VWO2 in R-3m
functional: r²SCAN
average volume per atom: 11 Å³/atom

Sc2AgCu2 in I4/mmm
functional: HISS
computed band gap: 0.0 eV

HfTiTe4 in C2/m
functional: r2SCAN+D3(BJ)
electronic DOS in a window of about ±0.2 eV centered on the Fermi energy: 0.314 states/eV per atom

tetragonal BaIn2O4 in I4/mmm, no. 139
functional: PBEsol+D3(BJ)
Debye temperature from elastic constants: 357.1 K

monoclinic AlAs10GaIn8 in Cm, no. 8, +2% axial strain along [010] at fixed cross-section
functional: r²SCAN
computed band gap: 0.1 eV

trigonal CdNa2STe in P3m1, no. 156
functional: BEEF-vdW
elastic stiffness c13: 14.72 GPa
elastic stiffness c33: 34.45 GPa
elastic stiffness c44: 13.67 GPa
Poisson's ratio (Voigt–Reuss–Hill average): 0.289
speed of sound (longitudinal, polycrystalline): 3.352 km s⁻¹
v_t (polycrystal): 1.827 km s⁻¹

tetragonal Al4CoIrNi2 in I4mm, no. 107
functional: r2SCAN-L
electronic DOS in a window of about ±0.2 eV centered on the Fermi energy: 0.539 states/eV per atom

orthorhombic Cd3MgS2Se2 in Cmmm, no. 65
functional: r²SCAN
longest Mg bond length in the first coordination shell: 2.761 Å

tetragonal IrV2 in I4/mmm, no. 139
functional: rMS-RPBEl
electronic DOS in a window of about ±0.2 eV centered on the Fermi energy: 1.169 states/eV per atom
⟨v_F⟩: 3.334 10⁵ m/s

Sn3Si3C4Ge2 in P3m1, at 4 GPa
functional: rVV10
average volume per atom: 17 Å³/atom

tetragonal BeO in P42/mnm, no. 136, (001)-plane biaxial strain: -0.5%
functional: PET-OMAD-S+D3(BJ) (machine-learned potential)
average volume per atom: 7 Å³/atom
observed: unstrained BeO (P42/mnm): volume = 6.97 Å³/atom (diffraction)

KHgCl3 in Pm-3m
functional: PBEsol+SOC
electronic DOS in a window of about ±0.2 eV centered on the Fermi energy: 0.141 states/eV per atom

monoclinic In2O7Ti2 in C2/m, no. 12, under biaxial strain of +2% in the (001) plane, other dimensions fixed
functional: r²SCAN
computed band gap: 3.5 eV

monoclinic CrN6Ti5 in C2/m, no. 12
functional: HSE
remark: not the ground state; doubtful
average volume per atom: 9 Å³/atom

orthorhombic Nb2ReS8W in Pmm2, no. 25, Pmm2 chemical order, 0% hetero-pairs
functional: r²SCAN
computed band gap: 0.0 eV

tetragonal AuNb8 in I4/mmm, no. 139
functional: vdW-DF2
average volume per atom: 19 Å³/atom

tetragonal In2Mn in P4/mmm, no. 123
functional: PET-OMat-S (machine-learned potential)
heat of formation: 0.1 eV atom⁻¹

double perovskite Ba2LuO6Ru, initially R-3
functional: r²SCAN
remark: not the ground state
average volume per atom: 14 Å³/atom
observed: volume = 14.15 Å³/atom (diffraction)

monoclinic AuI4Tl in C2/m, no. 12
functional: TASK
photon energy at which the absorption coefficient reaches 10 μm⁻¹: 1.468 eV
reflectance R at λ = 589 nm: 24.59 %
589 nm refractive index: 1.965
optical extinction coefficient at a wavelength of 589 nm: 1.277
193 nm refractive index: 2.194
optical extinction coefficient at a wavelength of 193 nm: 1.251

LaHfSbO6 in P312, +1% biaxial strain in the (11-20) plane, other dimensions held
functional: PBEsol0
photon energy at which the absorption coefficient reaches 10 μm⁻¹: 6.521 eV
reflectance R at λ = 589 nm: 8.984 %
589 nm refractive index: 1.856
optical extinction coefficient at a wavelength of 589 nm: 0.000
193 nm refractive index: 2.372
optical extinction coefficient at a wavelength of 193 nm: 0.097

rhombohedral CdGa4Sb4Se in R3m, no. 160
functional: r²SCAN
m_h* (harmonic average over directions): 0.066 m₀

tetragonal GeLi2Se4Sr in I-42m, no. 121, P = 0.5 GPa
functional: r²SCAN
photon energy at which the absorption coefficient reaches 10 μm⁻¹: 3.234 eV
reflectance R at λ = 589 nm: 19.82 %
589 nm refractive index: 2.605
optical extinction coefficient at a wavelength of 589 nm: 0.004
193 nm refractive index: 2.029
optical extinction coefficient at a wavelength of 193 nm: 1.860

Cs2ReF6 in P-3m1, +1.5% biaxial strain in the (0001) plane
functional: B3LYP
maximum spin magnetic moment on a single atom: 1.552 Bohr magnetons

tetragonal Co4FeMn4Pt in P4mm, no. 99
functional: GGA-PBEsol
frequency of the lowest Γ-point optical mode (negative values denote imaginary frequencies): 76.12 cm⁻¹

PbZnS2 in P4/mmm
functional: SOGGA
average volume per atom: 21 Å³/atom

monoclinic FeHOSe in Pm, no. 6, (010)-plane biaxial strain: -3%
functional: GGA-PBEsol
net magnetization: 0.0 μB/atom

rhombohedral Cd2HfO6Ti in R3, no. 146, -3% axial strain in the [0001] direction
functional: GGA-PBEsol
elastic strain energy: 5.297 meV/atom
uniaxial stress (tension positive): -4.333 GPa

monoclinic InSbTe3 in Cm, no. 8
functional: r2SCAN+D3(BJ)
crystallographic density D_x: 6.343 g/cc
⟨d_NN⟩: 2.965 Å

orthorhombic MnNi6Rh in Fmmm, no. 69
functional: GGA-PBEsol
electronic DOS in a window of about ±0.2 eV centered on the Fermi energy: 1.485 states/eV per atom
DOS spin polarization near E_F: -29.88 %
maximum spin magnetic moment on a single atom: 3.176 Bohr magnetons

triclinic C10H4Cl2N2S in P-1, no. 2, P = 3 GPa
functional: DFT-LDA
remark: doubtful
m_h* (harmonic average over directions): 1.194 m₀

cubic HfPbSe3 in Pm-3m, no. 221
functional: r²SCAN
computed band gap: 0.4 eV

tetragonal Au2LaLi2 in I4/mmm, no. 139, (001)-plane biaxial strain: +1.6%
functional: HSE
computed band gap: 0.0 eV